Calculated properties

Compound & Symmetry & Case & Theory & Remark & Result & experiment \\
\hline
ordered In0.5Al0.5P & P3m1 & - & PBEsol & - & total (electronic + ionic) dielectric constant 11.8 & - \\
CdHgS2 & C2 & - & HSE06@PBE & - & calculated energy gap 1.44 eV & - \\
Mn2B (dimanganese boride) & I4/mcm & - & PBEsol & - & DOS within ~0.2 eV of EF 0.809 states/eV per atom & - \\
HfZrNb2O8 & P2/m & -1.5% uniaxial strain along [010] & PBE & doubtful: the average over energy may be far from the value at the Fermi level itself, and can even change the other way & DOS within ~0.4 eV of EF 0.633 states/eV per atom & - \\
half-Heusler ScPtSb & F-43m & - & PBE & - & length of lattice vector a 6.391 Å; mass density 9.204 g/cm³; mean nearest-neighbour distance 2.768 Å & a = 6.312 Å (powder) \\
PbZn4S5 & R3m & - & PW91 & - & E_form -0.71 eV/atom & - \\
TaNbO5 & P2_1/m & - & HSE06@PBE & - & calculated energy gap 3.70 eV & - \\
KNaTa2O6 & P4/mmm & +2.4% biaxial strain in the (110) plane & PBE0@PBE & - & calculated min. direct gap 4.697 eV & - \\
CrTi3ZrN5 & I4mm & -2.4% biaxial strain in the (001) plane, other dimensions held & r2SCAN+rVV10 & - & DOS within ~0.2 eV of EF 0.327 states/eV per atom; spin polarization P close to the Fermi level -12.58 %; maximum local spin moment 2.131 μB & - \\
Mn2PBr & R3m & - & PBEsol & not the ground state & magnetic moment 2.23 Bohr magnetons per atom & - \\
ScAlN2 & P3m1 & - & HSE06 & - & calculated energy gap 4.53 eV & - \\
cubic yttrium trihydride & - & -1.2% biaxial strain in the (001) plane & PBEsol & - & volume 8.3 Å³/atom & unstrained YH3 (P-3c1): volume 9.57 Å³/atom (diffraction) \\
ordered Ge0.5Si1.5C3 & R3m & at 1.5 GPa & rev-vdW-DF2 & doubtful & DOS within ~0.2 eV of EF 0.175 states/eV per atom & - \\
ZrNbO4 & P-4m2 & - & vdW-DF-cx & - & DOS within ~0.2 eV of EF 0.650 states/eV per atom & - \\
BN (boron nitride) & P-6m2 & +2% biaxial strain in the (0001) plane, other dimensions held & r2SCAN+rVV10 & without LO-TO splitting & maximum zone-center phonon frequency (no LO-TO splitting) 1259 cm-1 & unstrained BN (hexagonal, P63/mmc): highest zone-centre phonon 1370 cm⁻¹ (Lorentz oscillator parameters from literature infrared data) \\
AlPS4 (aluminum thiophosphate) & P222 & - & LDA & - & relative energy E_rel (reference: P-42c structure) 28.03 meV per atom & - \\
VWO5 & I4mm & at 7.5 GPa & CHGNet 0.3.0 (machine-learned potential) & doubtful: it relaxed to a cell whose proportions differ from the given one's by over 8% & volume 15.8 Å³/atom & - \\
Sc2CS & P3m1 & -2.25% biaxial strain in the (0001) plane & GW (G0W0@PBE) & - & calculated min. direct gap 1.884 eV & - \\
Pb2SnTiO6 & P4/mmm & - & PBEsol & - & length of lattice vector a 5.645 Å; c 4.016 Å; mass density 8.786 g/cm³; mean nearest-neighbour distance 2.139 Å; shortest Sn–neighbor distance in the first coordination shell 2.008 Å; maximum first-shell bond length around tin 2.047 Å & - \\
ordered Hf0.5Ti0.5O2 & Cm & +3% biaxial strain in the (010) plane & r2SCAN & - & calculated energy gap 3.46 eV & Hf0.5Ti0.5O2 (orthorhombic, Pbcn): optical gap 3.42 eV (nanostructure, nanocrystalline sputtered film, allowed indirect transition, optical transmission) \\
ordered Ge0.75Si0.25 & C2/m & +1.6% biaxial strain in the (100) plane & PBEsol & - & length of lattice vector a 7.954 Å; b-axis length 8.077 Å; c 6.988 Å; mass density 4.489 g/cm³; mean nearest-neighbour distance 2.419 Å; shortest Ge–neighbor distance in the first coordination shell 2.418 Å & - \\
Sc2Si2O7 & P21/m & on the lattice of Y2Si2O7 & PBEsol & - & minimum optical phonon frequency ω_min at the Γ point (imaginary modes negative) -104.2 cm-1; mean electronic dielectric constant ε∞ 3.617; long-wavelength refractive index n∞ averaged over polarisation directions 1.902 & unstrained Sc2Si2O7 (thortveitite, C2/m): refractive index 1.809 (single crystal, at 589 nm, greatest principal value) \\
GeScInSe4 & I-4m2 & - & LDA & doubtful & DOS within ~0.2 eV of EF 0.226 states/eV per atom & - \\
ZrGeO4 (zirconium germanate) & Pmn2_1 & - & MS2 & doubtful: it includes the strain energy of another functional's geometry & E_form -2.65 eV/atom & - \\
HfZr2TiN4 & Cccm & - & BLYP & - & DOS within ~0.4 eV of EF 0.398 states/eV per atom; ΔE vs. I4/mmm order -5.148 meV per atom & - \\
ordered Mg0.5Zn0.5O & R-3m & - & HSE06@PBE & - & calculated energy gap 4.46 eV & Mg0.5Zn0.5O (alloy): band gap 4.5 eV (film) \\
V2O5 (vanadium pentoxide) & I4/mmm & on the lattice of Ta2O5 & r2SCAN & - & mean nearest-neighbour distance 1.905 Å; average V-site bond length (5 nearest neighbors) 1.915 Å & - \\
MgCo6Si4Ge2 & P3m1 & +1% biaxial strain in the (0001) plane & SevenNet-l3i5 (machine-learned potential) & - & strain energy Es 2.419 meV per atom; mean in-plane stress (negative in compression) 3.055 GPa & - \\
Y3TaO7 & C222_1 & -1.5% biaxial strain in the (001) plane & PBEsol & - & calculated min. direct gap 3.665 eV & - \\
W4VN5 & I4/m & at 4.5 GPa & PBE & doubtful & magnetic moment 0.22 Bohr magnetons per atom & - \\
ordered Si2.5Ge0.5C2 & P3m1 & at 16 GPa & MACE-MPA-0 (machine-learned potential) & - & volume 11.2 Å³/atom & - \\
La2CuS4 & I4/mmm & - & SevenNet-0 (machine-learned potential) & - & volume 21.9 Å³/atom & La2CuS4 (P21/c): volume 21.90 Å³/atom (diffraction) \\